Co4TiZr(311) slab in F-43m, no. 216; r2SCAN meta-GGA; γ_surf: 2.43 J/m²
Ba2BiGa11O20(11-1) slab in Cm, no. 8; r2SCAN meta-GGA (remark: perhaps lowered by a distortion); γ_surf: 1.31 J/m²
Zn2TaN3 in Cmc21, neutral Zn vacancy, Zn-rich; r2SCAN meta-GGA; E_form: 5.03 eV
TaNb4W4 in I4/mmm; r2SCAN meta-GGA; cell volume per atom: 16.9 A^3/atom
Ga5O12Sm3(110) slab in Ia-3d, no. 230; r2SCAN meta-GGA; γ_surf: 1.88 J/m²
HoGaO3 in Pnma; r2SCAN meta-GGA; mass per unit volume: 8.62 g/cm3; energy relative to the most stable decomposition products: 27 meV/atom
Fe2Ge2La2N in C2/m, no. 12; r2SCAN meta-GGA; calculated energy gap: 0.00 eV
cubic NiP2 in Pa-3, interstitial He; r2SCAN meta-GGA; binding energy of a single interstitial He atom: -3.25 eV; V(host + one He atom) − V(host): 6.8 Å^3; ΔM_tot of the cell on adding one He atom: 0.00 Bohr magnetons
InNi2Th in Fm-3m, no. 225; r2SCAN meta-GGA; cell volume per atom: 18.5 A^3/atom
RbCu2(SO4)2(OH)·H2O in Cm, no. 8; a learned potential, on slabs that it relaxed and DFT didn't; area-weighted surface energy of the Wulff shape (MLIP-relaxed slabs, no DFT relaxation): 0.54 J/m²; relative area of the predominant {hkl} family on the equilibrium crystal shape (ECS), from MLIP-optimized slabs without DFT reoptimization: 26 %; flatness of the equilibrium crystal shape from slabs relaxed with a machine-learning potential rather than DFT: 1.62; Wulff shape elongation (MLIP-relaxed slabs, no DFT relaxation): 1.09; Wulff particle sphericity Ψ (surface slabs relaxed by a machine-learning force field, not DFT): 0.90
GeSe2 in P42/nmc, gap: HSE06, wavelength: 589, thickness: 500; r²SCAN with independent particles and HSE06's gap, where absorption reaches 1 per μm (remark: by direct transitions alone, 0.18 eV above the indirect gap); optical absorption edge taken at α = 1 μm⁻¹: 1.33 eV
As3CaGeRh6 in P-6m2, no. 187; r2SCAN meta-GGA; magnetic moment: 0.00 μB/atom
AgAl2Zn in R3m, no. 160; r2SCAN meta-GGA; formation enthalpy: -0.01 eV/atom
SrPdIn2 in Cmcm; r2SCAN meta-GGA; average formation energy E_f for a vacancy set: 1.08 eV
Sr6Si2O in P21/c; r2SCAN meta-GGA; formation enthalpy: -0.91 eV/atom
Ga3MoN20O56(001) slab in P1, no. 1; r²SCAN+rVV10 (remark: perhaps lowered by a distortion); γ_surf: 0.19 J/m²
Zr15WO32 in P1; HSE06 hybrid DFT; calculated energy gap: 2.28 eV
GaPtTh(11-21) slab in P-62m, no. 189; r2SCAN meta-GGA; r²SCAN adsorption energy of H: -0.61 eV; r²SCAN adsorption energy of S: -2.749 eV; r2SCAN adsorption energy of H relative to that of S: 2.13 eV
Au3SrZn2 in Cmcm, no. 63; r2SCAN meta-GGA; magnetic moment: 0.00 μB/atom
SbSiTe3 in R-3, no. 148; r2SCAN meta-GGA; calculated energy gap: 0.85 eV; vs experiment: band gap = 0.6 eV (powder, optical absorption edge)
InGa3N4 in Cm, Tc on Ga's site; r²SCAN, against HSE06's band edges; trap depth of the deepest defect level, relative to the nearest band edge: 0.58 eV
La3AlO6 in Cmc21; r2SCAN meta-GGA; mass per unit volume: 5.76 g/cm3; energy relative to the most stable decomposition products: 23 meV/atom; atomisation energy per atom: 6.87 eV/atom
Cd2MgSe4Zn in I-4, no. 82, Au_{Mg}; the study of a defect (r²SCAN+rVV10, against HSE06's band edges, with one trapped carrier's self-interaction removed); defect formation energy for a midgap Fermi level, minimized over the allowed atomic chemical potentials: 1.03 eV; ΔH_f of the defect at E_F = E_VBM + E_g/2 on its energetically preferred site, in its most favorable growth limit: 1.03 eV
C2I9La5 in P-1, no. 2; r²SCAN+rVV10; mass per unit volume: 5.43 g/cm3; energy relative to the most stable decomposition products: -18 meV/atom; atomisation energy per atom: 4.64 eV/atom